Calculations on cubic Cs3AlF6 with r2SCAN yield a min. optical phonon freq. at Γ (imag. as negative) of -31.82 cm-1, a mean electronic dielectric constant ε∞ of 2.209, a long-wavelength index of refraction (isotropic average) of 1.486 and a Δn (ne − no) of 0.000.
Calculations on O6 Sn1 Sr1 Zr2 (space group P4/mmm, tetragonal) with LDA (remark: doubtful: it includes the strain energy of another functional's geometry) yield a formation energy of -3.12 eV per atom.
Calculations on Ba1 C1 Te1 Zn2 (space group P3m1, trigonal) (cell parameters taken from BaCd2CTe) with PBE yield a nearest-neighbor distance averaged over all atoms of 2.518 Å and a mean first-shell distance at the Zn site of 2.454 Å.
With rSCAN, we obtain for a 2D form of Pt1 Se4 Sn1 (cell parameters taken from SnPtS4) an E_vac − E_VBM of 5.40 eV.
Calculations on O6 Sn2 Ti1 Zr1 (space group P4mm, tetragonal) with revTPSS yield a cell volume per atom of 13.5 Å³/atom.
Calculations on B2 CoFe (space group Pm-3m) (+3% uniaxial strain along [111]) with r2SCAN yield a net magnetization of 2.39 μB per atom. In the lab, unstrained CoFe (CsCl type (B2), Pm-3m) shows a saturation moment per atom of 2.35 μB (atomically ordered).
With PBEsol, we obtain for Co4GeSi (space group Pmc21) (no spin) a mean density of states in a window of roughly ±0.4 eV centred on EF of 1.081 states/eV per atom and an energy relative to the ferromagnetically initialized state of 5.05 meV per Co atom.
With GW (G0W0@PBE), we obtain for Hf1 Ni1 Si1 (space group F-43m, cubic) (biaxial ε∥ = -1.5%, (001) plane) a calculated energy gap of 1.28 eV.
Calculations on Fe1 Na1 Se2 (space group C2221, orthorhombic) with mBJ yield a maximum local spin moment of 3.399 μB.
Calculations on Al2 Cu2 Se3 Te1 (space group C2, monoclinic) (+1.6% [100] uniaxial strain) with PBE yield an orientationally averaged effective hole mass (harmonic average) of 0.297 m_0, a strain energy of 1.150 meV per atom and a uniaxial tensile stress (negative in compression) of 1.003 GPa.
With PBEsol, we obtain for Mg1 O3 Zn2 (space group P3m1, trigonal) ((0001) plane strained biaxially by +1.5%, remaining dimensions unchanged) a strain energy of 4.815 meV per atom and a half-trace of the in-plane stress tensor (compression negative) of 4.509 GPa.
With PBEsol, we obtain for C2 Ta1 Ti1 (space group P4/mmm, tetragonal) (P = 10 GPa) a cell volume per atom of 10.2 Å³/atom.
With PBE, we obtain for Mo6C5 (space group C2/m) (+1.6% biaxial strain in the (001) plane, other dimensions held) a mean density of states in a window of roughly ±0.4 eV centred on EF of 0.610 states/eV per atom, a strain energy of 7.513 meV per atom and a half-trace of the in-plane stress tensor (compression negative) of 6.241 GPa.
With LDA, we obtain for La2ScNbO7 (space group Ama2) (on the lattice of La2YNbO7) a nearest-neighbor distance averaged over all atoms of 2.069 Å and a ⟨dNN⟩ (Sc site, 7-fold coordination) of 2.318 Å.
With PBE, we obtain for Ge1 O8 Si3 (space group P2/m, monoclinic) a shortest bond length from Ge to its first coordination sphere of 1.861 Å and a distance from germanium to the furthest atom in its first coordination sphere of 1.955 Å.
Calculations on GaScN2 (space group R3m) with PBE yield a cell volume per atom of 13.2 Å³/atom.
Calculations on Ta3NbO10 (space group Pmm2) (+1% biaxial strain in the (100) plane) with PBEsol yield an orientationally averaged effective hole mass (harmonic average) of 1.854 m_0, a strain energy of 3.931 meV per atom and a half-trace of the in-plane stress tensor (compression negative) of 4.984 GPa.
With MACE-MPA-0 (machine-learned potential), we obtain for Al1 Ga5 N6 (space group P3m1, trigonal) (+0.5% [11-20] uniaxial strain) a strain energy of 0.242 meV per atom and a uniaxial tensile stress (negative in compression) of 1.347 GPa.
Calculations on a 2D form of Pb1 Se1 (cell parameters taken from SnSe) with PW91 (remark: doubtful: a control may not isolate what it is meant to, or may not be quite as described; without LO-TO splitting) yield a maximum zone-center phonon frequency (no LO-TO splitting) of 162 cm-1.
With PBEsol, we obtain for As5 In6 P1 (space group P3m1, trigonal) (biaxial ε∥ = -1.2%, (0001) plane) a min. optical phonon freq. at Γ (imag. as negative) of 27.31 cm-1.
With PBEsol, we obtain for Hf1 Pb3 Se9 Zr2 (space group P3m1, trigonal) (P = 4 GPa) a cell volume per atom of 27.1 Å³/atom.
Calculations on GeSi11 (space group Cm) (+1.2% biaxial strain in the (001) plane) with PBE yield an orientationally averaged effective hole mass (harmonic average) of 0.202 m_0, a strain energy of 3.292 meV per atom and a half-trace of the in-plane stress tensor (compression negative) of 2.100 GPa.
With r²SCAN+rVV10, we obtain for As4 In2 N3 Sb3 (space group P3m1, trigonal) a formation energy of 0.42 eV per atom.
With PBEsol, we obtain for Hf1 O8 Ti1 Zr2 (space group Pm, monoclinic) (+1.2% [100] uniaxial strain) an orientationally averaged effective hole mass (harmonic average) of 2.708 m_0, a strain energy of 0.503 meV per atom and a uniaxial tensile stress (negative in compression) of 0.738 GPa.
With PBE+U, we obtain for F12 Ni3 Sb1 (space group Im-3m, cubic) a formation energy of -2.27 eV per atom.
Calculations on Si4 Ta2 Ti1 Zr1 (space group Pmm2, orthorhombic) (+0.75% [010] uniaxial strain) with MACE-MPA-0 (machine-learned potential) yield a cell volume per atom of 16.0 Å³/atom.
With r2SCAN, we obtain for C3 Hf3 P1 Zr1 (space group Pmmm, orthorhombic) a mean density of states in a window of roughly ±0.2 eV centred on EF of 0.194 states/eV per atom.
With RPBE, we obtain for a 2D form of In2 S3 Sc2 Se1 Te2 (remark: doubtful) a conduction band minimum below the vacuum level of 5.02 eV.
With PBE, we obtain for Nb1 S8 V1 W2 (space group P3m1, trigonal) a net magnetization of 0.06 μB per atom.
With PBEsol, we obtain for Ni3Ga (space group Pm-3m) (remark: without LO-TO splitting) a maximum zone-center phonon frequency (no LO-TO splitting) of 285 cm-1.
Calculations on Co1 Fe2 Mn1 (space group C2/m, monoclinic) (-1.2% [100] uniaxial strain) with LDA yield a calculated energy gap of 0.00 eV.
With MACE-MPA-0 (machine-learned potential), we obtain for Nb1 Ni3 (space group Pm-3m, cubic) a cell volume per atom of 12.6 Å³/atom. As measured, Nb1 Ni3 (Pmmn) has a volume of 12.32 Å³/atom (diffraction).